Within LDA, HfGeSiN4 (space group Pm, no. 6) is found to have a mh* (harmonic average over directions) of 1.337 m_0.
Within r2SCAN, In2GaAlO6 (space group R3) is found to have a volume per atom of 10.8 Å3/atom.
InAgO (space group P4/mmm) was studied in LDA, where its density equals 8.084 g/cc, its mean nearest-neighbour distance equals 2.252 Å, its unit cell dimension a equals 3.341 Å, its unit-cell parameter c equals 4.393 Å and its average of the 4 shortest interatomic distances from the Ag site equals 2.362 Å.
Within LDA, Ag (space group Fm-3m) is found to have a second-order elastic constant C44 of 61.64 GPa, a ν_VRH of 0.372, a polycrystalline longitudinal sound velocity of 4.053 km s⁻¹, a transverse sound velocity vt of the polycrystalline aggregate of 1.831 km s⁻¹ and a Debye temperature from elastic wave velocities of 242.9 K. Experimentally, Ag (Fm-3m) has a C44 of 46.1 GPa (A1, single crystal, 298 K, adiabatic), a Poisson's ratio of 0.37 (polycrystal, 295 K), a longitudinal speed of sound of 3.7 km/s (isotropic material), a transverse speed of sound of 1.6 km/s (0.99 fine) and a Debye temperature of 215 K (representative value).
W3Ta2CN4 (space group P-6m2, no. 187) (-2% (11-20) biaxial strain) was studied in r2SCAN (remark: doubtful), where its total energy per atom referenced to zero strain equals 21.74 meV atom⁻¹.
TiAl2PbO6 (space group R32, no. 155) (pressure: 6 GPa) was studied in r2SCAN+rVV10, where its mh* (harmonic average over directions) equals 1.369 m_0.
Within r2SCAN, HfIn2MgO6 (space group P-3m1, no. 164) is found to have a me* of 0.33 m_0.
Within LDA, alpha-zirconium monosilicide (space group Pnma, no. 62) (under +3.38% shear between [010] and [100]) is found to have a density of states within about 0.2 eV of the Fermi energy of 0.264 states/eV per atom.
Si7C3 (space group R3m, no. 160) (-0.75% (0001) biaxial strain) was studied in PET-OMAD-S (machine-learned potential), where its volume per atom equals 13.3 Å3/atom.
Within PBEsol, Nb2YLaO8 (space group C2, no. 5) (under +2.25% shear between [100] and [010]) is found to have a me* of 1.27 m_0.
Within r2SCAN, a sheet of GaI3 (on the lattice of InI3) is found to have an ionization energy of 6.73 eV.
Within PBEsol, ordered Ti0.5Zr0.5Se2 (space group Imma, no. 74) is found to have a ΔEf of -1.21 eV/atom.